DFT results

At the DFT-PBE level, a sheet of In4Se3S shows a m<sub>e</sub>* of 0.20 m_0.
According to DFT-PBEsol, MgGePAs [#160] has a volume per atom of 23.6 A^3/atom.
According to DFT-PBEsol, zirconium niobium nitride (Zr<sub>2</sub>NbN<sub>3</sub>) [#164] has a unit-cell parameter a of 3.177 angstrom, a c of 7.734 angstrom, a ρ<sub>calc</sub> of 7.797 g/cm³ and a mean nearest-neighbor separation of 2.233 angstrom.
At the GW (G₀W₀@PBE) level, cubic diamond (C) shows a calculated minimum direct band gap of 7.368 eV. Experiment gives it a smallest direct gap of 7.3 eV (ultraviolet reflectance with Kramers-Kronig analysis).
At the DFT (r2SCAN) level, Fe4Co3Ni [Im-3m] shows a net spin moment of 2.28 Bohr magnetons per atom.
According to RPBE, TiSi<sub>5</sub>N<sub>8</sub> [#82] (remark: doubtful) has a m<sub>e</sub>* of 2.96 m_0.
According to BLYP, Cd<sub>2</sub>SeTe [#166] has a density of states within about 0.2 eV of the Fermi energy of 0.380 states/eV per atom and an average electron speed at the Fermi level of 3.791 10⁵ m/s.
At the PBE+D3(BJ) level, rock-salt InTe shows a bulk modulus of 47 GPa. In experiments on it, the bulk modulus is 69.7 GPa (6-coordinate).
According to PET-OMAD-S (machine-learned potential), CuSe [Fm-3m] has a bulk modulus of 109 GPa.
At the TPSS level, Ca<sub>7</sub>La intermetallic [#187] shows a density of states within about 0.2 eV of the Fermi energy of 1.518 states/eV per atom.
According to MACE-MPA-0 (machine-learned potential), copper zinc oxide (CuZnO<sub>2</sub>) [#160] has an E<sub>form</sub> of -1.05 eV per atom.
At the HSE06@PBE level, wurtzite AlN [#186] (-2.4% uniaxial deformation along [11-20]) shows a calculated minimum direct band gap of 5.720 eV. When unstrained AlN (wurtzite, P63mc) is measured, the band gap is 6.2 eV (300 K, direct).
According to WC, Hg2SSe [P-4m2] has a volume per atom of 27.4 A^3/atom.
At the DFT-PBEsol level, antiperovskite Cr<sub>3</sub>GaN [#221] (biaxially strained by -3.6% in the (001) plane, cell otherwise fixed) shows a density of states within about 0.2 eV of the Fermi energy of 0.884 states/eV per atom, a strain energy per atom of 65.20 meV per atom and a mean biaxial stress (tension positive) of -29.10 GPa.
At the DFT-PBE level, indium gallium aluminum arsenide (In<sub>2</sub>Ga<sub>3</sub>AlAs<sub>6</sub>) [#156] shows an E<sub>form</sub> of -0.31 eV per atom.
According to MACE-MPA-0 (machine-learned potential), SiGe [#186] (using the SiSn cell parameters) has a G<sub>H</sub> of 28.27 GPa, a Young's modulus (Voigt–Reuss–Hill average) of 62.21 GPa, a C<sub>11</sub> of 61.40 GPa, a C<sub>12</sub> of 7.70 GPa, a C<sub>13</sub> of 4.41 GPa and a C<sub>33</sub> of 78.55 GPa.
According to hybrid DFT (HSE06), a 2D form of tungsten sulfide (WS<sub>2</sub>) (-0.75% in-plane biaxial strain) has an electron affinity (EA) of 3.66 eV.
According to DFT-PBEsol, rubidium magnesium indium phosphide (RbMgInP<sub>2</sub>) [#115] has a hole effective mass (harmonic mean over directions) of 0.720 m_0.
According to DFT (r2SCAN), CaAl2HfO6 [R32] has a hole effective mass (harmonic mean over directions) of 0.960 m_0.
At the PET-MAD-S 1.6 (machine-learned potential) level, lanthanum silicide (La<sub>5</sub>Si<sub>3</sub>) [#140] shows a volume per atom of 27.4 A^3/atom. In experiments on La5Si3 (I4/mcm), the volume is 28.05 Å³/atom (diffraction).
At the r²SCAN+D3(BJ) level, BiSbSeTe<sub>2</sub> [#8] (-2.4% uniaxial deformation along [100]) shows a unit-cell parameter a of 20.17 angstrom, a unit cell dimension b of 4.271 angstrom, a c of 7.410 angstrom, a ρ<sub>calc</sub> of 6.977 g/cm³, a mean nearest-neighbor separation of 2.927 angstrom and a minimum first-shell distance around Se of 2.719 angstrom.
At the PBE+D3(BJ) level, mitrofanovite Pt<sub>3</sub>Te<sub>4</sub> [#166] shows a unit-cell parameter a of 4.002 angstrom, a c of 34.82 angstrom, a ρ<sub>calc</sub> of 11.30 g/cm³, a mean nearest-neighbor separation of 2.647 angstrom, a minimum first-shell distance around Pt of 2.614 angstrom and a longest Pt bond length in the first coordination shell of 2.726 angstrom. Experiment gives it a = 3.987, c = 35.361 Å (powder X-ray diffraction).
According to SCAN, CoPtAl<sub>2</sub> intermetallic [#123] has a net spin moment of 0.23 Bohr magnetons per atom.
At the rev-vdW-DF2 level, ScGe<sub>2</sub>SbTe<sub>5</sub> [#156] (biaxially strained by -3% in the (0001) plane, cell otherwise fixed) shows a mean nearest-neighbor separation of 2.887 angstrom, a minimum first-shell distance around Sb of 2.938 angstrom and a longest Sb bond length in the first coordination shell of 3.218 angstrom.
According to MACE-MPA-0 (machine-learned potential), potassium iron arsenide (KFe<sub>2</sub>As<sub>2</sub>) [#139] (-4.5% uniaxial deformation along [110]) has a strain energy per atom of 12.68 meV per atom and a uniaxial stress (tension positive) of -4.569 GPa.
At the DFT-PBEsol level, Cd5S2SeTe2 [R3m] shows a unit-cell parameter a of 4.344 angstrom, a c of 53.34 angstrom, a ρ<sub>calc</sub> of 5.488 g/cm³ and a mean nearest-neighbor separation of 2.624 angstrom.
According to DFT-PBE, a 2D form of NbMo2ReS8 has an ionization potential of 5.49 eV.
At the RPBE level, scandium aluminum nitride (Sc<sub>3</sub>AlN<sub>4</sub>) [#65] ((001) biaxial strain, ε = -1.6%) shows a strain energy per atom of 7.791 meV per atom and a mean biaxial stress (tension positive) of -7.439 GPa.
According to DFT-PBEsol, strontium titanium ruthenium oxide (Sr<sub>2</sub>TiRuO<sub>6</sub>) [#123] (P = 4.5 GPa) has a density of states within about 0.2 eV of the Fermi energy of 0.352 states/eV per atom, a near-E<sub>F</sub> spin polarization of 14.11 % and a largest on-site spin moment of 0.317 Bohr magnetons.
According to PET-OMat-S (machine-learned potential), YFe<sub>4</sub>Al<sub>8</sub> intermetallic [#139] ((001) biaxial strain, ε = +0.8%) has a volume per atom of 14.8 A^3/atom.
According to SevenNet-l3i5 (machine-learned potential), GdAgSSe [#109] has an E<sub>form</sub> of -1.26 eV per atom.
According to DFT-PBEsol, WMo<sub>2</sub> intermetallic [#69] (shear strain of +3.6% between the [100] and [001] directions) has a density of states within about 0.2 eV of the Fermi energy of 0.573 states/eV per atom, an average electron speed at the Fermi level of 7.275 10⁵ m/s, a strain energy per atom of 7.707 meV per atom and a shear stress component of 4.438 GPa.